- 6H-FeBaO3(10-10) surface: r2SCAN surface energy 1.08 J/m²
- δ-AlO3H3(110) surface: r2SCAN+rVV10 surface energy 1.03 J/m²
- AlKTe2 (I4/mcm, No. 140): r2SCAN volume 32.8 Å³ per atom
- Cu6Ga5 (Cm), (601) surface: r2SCAN surface energy 0.78 J/m²
- Cu2Ta(11-22) surface (P6/mmm, No. 191): r2SCAN work function 4.38 eV
- AlGaAsP (R3m, No. 160): AFQMC on cohesion (against r2SCAN) correction by AFQMC to the cohesive energy 0.08 eV per atom
- IrSbS (Pca21): HSE06 calculated least direct gap 2.31 eV, calculated band gap with spin-orbit coupling 1.76 eV
- Zr5Ru19P12 (P-62m), no spin: r2SCAN density 8.91 g/cm³, cohesive energy 6.13 eV/atom, states at Fermi level 0.385 per eV per atom
- Ca2Si5N8 (Cc): r2SCAN+rVV10 shear modulus 97 GPa, Young's modulus 245 GPa
- ZrPtSn (P-62m): r2SCAN density 11.24 g/cm³, energy above competing phases 266 meV/atom, cohesive energy 5.74 eV/atom, states at Fermi level 0.24 per eV per atom
- IrKSe2 (P-3m1, No. 164): HSE06 calculated band gap 1.99 eV
- CuSiO3 (Pmma): r2SCAN+U+rVV10 density 4.16 g/cm³, energy above competing phases 35 meV/atom
- Pd3Co4 (I4/mmm, No. 139): r2SCAN shear modulus 84 GPa, Young's modulus 219 GPa
- Mn2Ba2O5 (Imma, No. 74): r2SCAN (remark: the magnetic order is undecided) largest atomic moment 3.51 μB, magnetisation 0.71 T, size of the spin polarisation at Fermi level 100 %, lead of parallel spins over the best other order 3 meV per magnetic atom
- RhLaGe2 (Cmcm, No. 63): r2SCAN+rVV10 shear modulus 45 GPa, Young's modulus 118 GPa
- NbVNi (Amm2): r2SCAN+DMFT at 600 K with a fixed double counting, paramagnetic paramagnet's gap by DMFT 0.0 eV, mass enhancement by DMFT 1.22, electronic heat capacity coefficient γ by DMFT, per formula unit 7.7 mJ/(mol K²), largest instantaneous local moment along one axis by DMFT 1.88 μB, paramagnet's largest lasting local moment along one axis by DMFT 0.24 μB
- ordered MgTe0.75Se0.25 (Pmn2_1, No. 31): HSE06 calculated least direct gap 3.27 eV, calculated band gap with spin-orbit coupling 3.02 eV
- ordered Hg0.25Zn0.75Se (I-42m, No. 121): HSE06 energy of formation -0.73 eV per atom
- Bi2PdNiSr (P2_1/m, No. 11): r2SCAN volume 23.9 Å³ per atom
- SnVO4 (Cmmm): r2SCAN+U largest atomic moment 0.83 μB, magnetisation 0.18 T, lead of parallel spins over the best other order 1 meV per magnetic atom
- D019 InTi3(0001) surface (P6_3/mmc, No. 194): r2SCAN work function 4.28 eV
- Ba3In2O6 (I4/mmm): HSE06 volume 17.3 Å³ per atom [experiment: volume 17.29 Å³/atom (diffraction)]
- Na2H4Te2O7 (P-1, No. 2): r2SCAN net moment 0.00 μB per atom
- CaCu5-type Ni5Y, double counting: fixed, kelvin: 600: r2SCAN+DMFT at 600 K with a fixed double counting magnetic ions' share of the states at the poorer edge of the gap by DMFT, taken as 0 if there is no gap or a wide band sets it 0.00 %
- BeCsAsO4 (Pna2_1, No. 33): r2SCAN net moment 0.00 μB per atom
- Cs3OBr (Pm-3m, No. 221): r2SCAN bulk modulus 17 GPa
- BiCo5Y12(100) surface (Immm, No. 71): r2SCAN surface energy 1.01 J/m²
- SrPbTi2O6 (I4mm): HSE06 calculated band gap 3.22 eV [experiment: Pb0.5Sr0.5TiO3 (alloy): optical gap 3.55 eV (film)]
- rock-salt PbSe (Fm-3m): r2SCAN+rVV10 bulk modulus 55 GPa [experiment: bulk modulus 47.7 GPa (cubic, from single-crystal elastic constants)]
- Zn2CuNaF7 (C2/c, No. 15): r2SCAN+U+rVV10 calculated least direct gap 2.40 eV
- Ti2GeN (P6_3/mmc, No. 194): r2SCAN volume 12.8 Å³ per atom
- Ta2TiC3(103) surface (Immm, No. 71): r2SCAN work function 3.55 eV